First-principles data

crystal & symmetry & system & functional & remark & result & experimental value \\
\hline
ZnTe & P63/mmc & - & LDA & - & density of electronic states g(E) within roughly 0.2 eV on either side of the Fermi level 0.308 states/eV per atom; mean Fermi velocity ⟨v$_F$⟩ 5.205 10⁵ m/s & - \\
Ga2PAs & Pmn21 & - & PBEsol & - & longitudinal acoustic velocity (polycrystalline average) 5.436 km/s; speed of sound (shear waves, polycrystal) 3.173 km/s; Debye temperature (elastic) 377.9 K & - \\
zinc-blende CdS & F-43m & - & PBE+D3(BJ) & - & VRH Poisson's ratio 0.378; longitudinal acoustic velocity (polycrystalline average) 4.111 km/s; speed of sound (shear waves, polycrystal) 1.821 km/s; Debye temperature (elastic) 208.9 K & CdS (P63mc): longitudinal speed of sound 4.5 km/s (single crystal, 300 K, piezoelectrically active mode), Debye temperature 219 K; CdS (hexagonal, P63mc): Poisson's ratio 0.38 (293 K, polycrystal average from single-crystal data); CdS (hexagonal, class 6mm, P63mc): transverse speed of sound 1800 m/s (piezoelectrically stiffened shear mode v4D) \\
Sb$_2$Sr$_2$CdFe$_2$O$_8$ & I4/mmm & - & PBE+D3(BJ) & - & maximum site-projected spin moment 2.167 μB & - \\
NiFeCo & P3m1 & - & EAM (force field) & - & wavenumber of the lowest-lying optical phonon at the Brillouin zone centre (negative if imaginary) 101.7 cm-1 & - \\
AgNaCl$_2$ & P4/mmm & +1.6% biaxial strain in the (110) plane & PBEsol & - & unit cell dimension a 3.899 Å; c lattice constant 5.575 Å; crystallographic density D$_x$ 3.954 g/cc; average distance from each atom to its closest neighbor 2.718 Å; smallest first-neighbour distance of sodium 2.718 Å; maximum first-shell bond length around sodium 2.796 Å & - \\
PtSnS$_2$Se$_2$ & P-3m1 & - & PBE+D3(BJ) & - & density of electronic states g(E) within roughly 0.2 eV on either side of the Fermi level 0.114 states/eV per atom & - \\
ZnCdSSe & Pmm2 & +3.6% uniaxial strain along [010] & PBEsol & - & unit cell dimension a 4.007 Å; lattice parameter b 4.200 Å; c lattice constant 5.641 Å; crystallographic density D$_x$ 5.052 g/cc; average distance from each atom to its closest neighbor 2.430 Å; smallest first-neighbour distance of zinc 2.357 Å & - \\
stishovite (silicon dioxide) & - & - & BKS (force field) & doubtful & energy relative to the Ama2 phase -133.9 meV/atom & - \\
BiSnSbSe$_4$ & - & isolated sheet & PET-OMat-S (machine-learned potential) & - & average two-dimensional elastic modulus E$_{2D}$ 60.50 N/m & - \\
tetragonal molybdenum(IV) oxide & - & - & HSEsol & - & computed E$_{gap}$ 0.00 eV & - \\
Rh$_3$YC & Pm-3m & - & PET-OMAD-S (machine-learned potential) & - & wavenumber of the lowest-lying optical phonon at the Brillouin zone centre (negative if imaginary) 134.0 cm-1 & - \\
PbSn$_3$O$_4$ & - & isolated sheet, +0.8% uniaxial strain in its plane, at right angles to a shortest lattice vector & PBEsol & doubtful & conduction band minimum below the vacuum level 2.75 eV & - \\
tantalum(V) oxide & Pbam & +2.4% biaxial strain in the (010) plane & LDA & - & maximum first-shell bond length around tantalum 2.018 Å; out-of-plane strain ε$_⊥$ for the (010) orientation 0.114 % & - \\
Sn$_3$Zn$_2$HgP$_6$ & P-4m2 & +3% biaxial strain in the (001) plane & PBE & - & strain energy per atom 11.77 meV/atom; average in-plane stress (tensile positive) 2.543 GPa & - \\
4H-carborundum & - & -1.2% biaxial strain in the (0001) plane & LDA & - & direction-averaged hole mass m$_h$ (harmonic mean) 0.759 m₀; strain energy per atom 5.920 meV/atom; average in-plane stress (tensile positive) -7.843 GPa & unstrained SiC (4H, P63mc): hole mass 1 m_e (300 K) \\
CoFe$_6$Mo & P-6m2 & - & MACE-MPA-0 (machine-learned potential) & without LO-TO splitting & top zone-centre optical mode 160 cm-1 & - \\
BiSrO$_2$I & Cmcm & -1% uniaxial strain along [100] & PBEsol+D3 & - & electron band mass 0.52 m₀ & - \\
WNbSe$_3$S & - & isolated sheet & SCAN & - & work function φ 5.64 eV & - \\
tin monophosphide & P-6m2 & - & PBE+D3(BJ) & - & volume 21.8 A^3/atom & - \\
AgCo & P-6m2 & -3.6% uniaxial strain along [11-20] & EAM (force field) & - & volume 14.1 A^3/atom & - \\
ordered Ga$_{0.5}$Al$_{0.5}$As & P3m1 & - & r2SCAN & - & Debye temperature (elastic) 369.8 K & - \\
scheelite hafnium germanate & - & at 10 GPa & SevenNet-l3i5 (machine-learned potential) & - & volume 10.1 A^3/atom & HfGeO4 (I41/a) at ambient pressure: volume 10.34 Å³/atom (diffraction) \\
Al$_2$Ga$_5$InN$_8$ & P-42m & - & HSE06 & - & computed E$_{gap}$ 3.06 eV & - \\